First-principles data

trigonal B5AlP5As in P3m1, No. 156, under uniaxial strain of +1.5% in the [11-20] direction; GFN1-xTB (tight binding); calculated band gap 0.7 eV
post-perovskite MgGeO3 in Cmcm, -1% biaxial strain in the (100) plane; HSE06; calculated band gap 4.8 eV; vs measured: unstrained MgGeO3 (Pbca): optical gap = 5.68 eV (polycrystal, 295 K, diffuse reflectance)